DFT results

C$_2$I$_4$O$_2$Pt$_2$ (C2/c), pressure: 2 GPa | evGW@r2SCAN | calculated band gap 3.32 eV
Hf2SnS5Se (P3m1), +3% biaxial strain in the (0001) plane | LDA | calculated band gap 0.63 eV
AlSc$_3$O (Pm$\bar{3}$m) | LDA | calculated band gap 0.00 eV
SnSc$_6$Te$_4$S (C2/m), in the Sc$_6$GeTe$_4$S lattice | HSE | calculated band gap 0.00 eV
ordered Mg$_{0.25}$Hg$_{0.25}$Cd$_{0.5}$Te (R3m), in the MgHgZn$_2$Te$_4$ lattice | HSE | calculated band gap 1.41 eV
alpha-CO, pressure: 1 GPa | LDA | calculated band gap 5.52 eV
WMnP$_2$ (P6$_3$/mmc) | LDA | calculated band gap 0.00 eV
Ne (Fm$\bar{3}$m) | HISS | calculated band gap 16.06 eV; vs observed: Ne (Fm-3m): band gap 21.58 eV (at an unstated temperature, by optical transmission, on a film)
CO$_2$ (P4$_2$/mnm), pressure: 1 GPa | GW (G0W0@r2SCAN) | calculated band gap 10.67 eV
Ga$_4$CuCo$_2$Ir (R$\bar{3}$m) | HSE12s | calculated band gap 0.00 eV
CuTiSiP (P4/nmm) | MS2 | calculated band gap 0.00 eV
HfLi$_2$K$_2$Te$_4$ (C2/m) | HISS | calculated band gap 1.38 eV
ordered CrSb$_{0.25}$P$_{1.75}$ (P1), pressure: 20 GPa | mTASK | calculated band gap 0.00 eV
SrZrTeO6 (P312) | WC | calculated band gap 2.79 eV
rock-salt RaO | HSE | calculated band gap 3.12 eV
LuZnPO (R-3m) | HSE | calculated band gap 1.83 eV
Ga$_5$Y$_4$La (P4/mmm) | r²SCAN | calculated band gap 0.00 eV
MgMnRu4Ga2 (P4/mmm), at 2.5 GPa | GGA-PBEsol | calculated band gap 0.00 eV
Co$_3$MnLa$_2$P$_4$ (P$\bar{4}$m2), in the La$_2$MnIr$_3$P$_4$ lattice | LDA | calculated band gap 0.00 eV
Ag2HgGeO4 (Aem2) | vdW-DF-cx | calculated band gap 0.00 eV
rocksaline WMgN$_2$, +2% (0001) biaxial strain, out-of-plane dimension fixed | LDA | calculated band gap 0.68 eV
TiSSe (C2), C2 site ordering | LAK | calculated band gap 1.48 eV
ZnNi5 (Cmmm), -3% uniaxial strain along [100] | PBEsol+DMFT | calculated band gap 0.00 eV
Hf$_5$N$_4$ (I4/m), biaxial ε$_∥$ = -3.6%, (110) plane | mBEEF | calculated band gap 0.00 eV